First-principles data

Crystal  Space group  System  measured  Functional  Volume [Å³ per atom]
VBC  Cmcm, No. 63  -  -  r2SCAN  8.1
Th6Tl2C  Fm-3m, No. 225  -  -  r²SCAN+rVV10  27.6
Ag3MnO4  P-43n, No. 218  -  -  r²SCAN+U  13.9
LiVO3 (lithium metavanadate)  C2/c, No. 15  no spin  -  r2SCAN  10.1
Li2PtGe  F-43m, No. 216  -  -  r²SCAN+rVV10  13.3
K2LaClF4  P4/mmm, No. 123  -  -  r2SCAN  19.9
Si2O3ClF  Pmn2_1, No. 31  -  -  r²SCAN+rVV10  15.1
NaMgP  Pnma, No. 62  -  -  r2SCAN  19.9
V(OH)2  P-3m1, No. 164  -  -  r2SCAN  8.2
orthorhombic perovskite lanthanum chromite  -  -  volume 11.71 Å³/atom (298 K, diffraction)  PBE  11.9
TlAl2F7  Cmcm, No. 63  -  -  r²SCAN+rVV10  13.2
Cs2WO2F4  C2/m, No. 12  -  -  r²SCANh  19.1